Calculated properties

When InAl2BN4 (space group P-42m, No. 111) (ε_[001] = +2.4%, uniaxial) is calculated with DD-PBE0, the calculated Eg^dir is 3.438 eV.
When double perovskite Cs2NaInCl6 is calculated with TPSSh, the calculated Eg^dir is 4.233 eV. Experiment gives Cs2NaInCl6 (Fm-3m) an optical gap of 4.9 eV (powder, UV-vis absorption).